First-principles data

According to vdW-DF, HfZr4Zn5 intermetallic (#123) (+1.6% uniaxial strain parallel to [100]) has a near-Fermi-level density of states (DOS, window half-width ≈ 0.2 eV) of 0.305 states/eV per atom.

At the DFT (PBEsol) level, Cs3RhClF5 (Cm) (on the lattice of Rb3RhClF5) (remark: doubtful) shows a conduction-band effective mass of 3.36 m_0.

At the PET-OMat-S (machine-learned potential) level, iron cobalt silicide (Fe3Co4Si) (#139) shows an elastic tensor component C44 of 131.6 GPa, a Voigt-Reuss-Hill Poisson ratio ν_VRH of 0.306, a longitudinal sound velocity vl (polycrystalline) of 6.026 km/s, a transverse sound velocity vt of the polycrystalline aggregate of 3.186 km/s and a Debye temperature derived from elastic moduli of 472.4 K.

At the DFT (r2SCAN) level, cobalt disilicide (#12) shows a Debye temperature derived from elastic moduli of 570.2 K. When CoSi2 (Fm-3m) is measured, the Debye temperature is 520 K (calorimetric, low-temperature specific heat).

According to DFT (PBEsol), Ir6CoNi intermetallic (#12) (moments aligned in the same direction) has a near-Fermi-level density of states (DOS, window half-width ≈ 0.4 eV) of 1.184 states/eV per atom, a spin polarisation in the vicinity of the Fermi level of -1.32 % and a highest spin magnetic moment among all atomic sites of 0.958 μB.

At the PBEsol+D3(BJ) level, LuOH (#216) shows a conduction-band effective mass of 0.55 m_0.

According to EAM (force field), omega-molybdenum (remark: doubtful: it relaxed to a cell whose proportions differ from the given one's by over 8%) has an elastic tensor component C44 of 41.71 GPa, a Voigt-Reuss-Hill Poisson ratio ν_VRH of 0.294, a longitudinal sound velocity vl (polycrystalline) of 4.977 km/s, a transverse sound velocity vt of the polycrystalline aggregate of 2.687 km/s and a Debye temperature derived from elastic moduli of 347.7 K. In the lab, Mo (Im-3m) shows a Poisson's ratio of 0.31 (polycrystal, 295 K) and a transverse speed of sound of 3.348 km/s (sample density 10.09 g/cm3). In the lab, Mo (bcc, Im-3m) shows a longitudinal speed of sound of 6370 m/s (298 K) and a Debye temperature of 380 K (298 K).

At the DFT (PBEsol) level, vanadium monoselenide (#194) (biaxial ε∥ = -1.2%, (10-10) plane) (remark: not the ground state) shows a near-Fermi-level density of states (DOS, window half-width ≈ 0.2 eV) of 0.945 states/eV per atom, a mean carrier speed at the Fermi energy of 2.223 10⁵ m/s, a spin polarisation in the vicinity of the Fermi level of 38.12 %, a highest spin magnetic moment among all atomic sites of 1.759 μB, an E_strain of 1.723 meV atom⁻¹ and a ⟨σ∥⟩ (tension positive) of -1.523 GPa.

At the rVV10 level, C12H10Cl2HgN2O4 (#2) (remark: doubtful) shows a hole eff. mass (directional harmonic avg.) of 2.327 m_0.

At the DFT (r2SCAN) level, Mg6PbO8 (Fm-3m) shows a polycrystalline shear modulus in the Voigt-Reuss-Hill approximation of 92.06 GPa, an E_Hill of 224.8 GPa, an elastic tensor component C11 of 220.0 GPa, an elastic tensor component C12 of 91.43 GPa and an elastic tensor component C44 of 117.1 GPa.

According to DFT (r2SCAN), beryllium copper gallium telluride (Be2CuGaTe4) (#121) has an elastic tensor component C13 of 41.08 GPa, an elastic tensor component C33 of 87.56 GPa, an elastic tensor component C44 of 43.68 GPa, a Voigt-Reuss-Hill Poisson ratio ν_VRH of 0.251, a longitudinal sound velocity vl (polycrystalline) of 4.316 km/s and a transverse sound velocity vt of the polycrystalline aggregate of 2.488 km/s.

According to HISS, C3H3N7S3 (P-1) (at 1.5 GPa) (remark: doubtful) has a conduction-band effective mass of 1.14 m_0.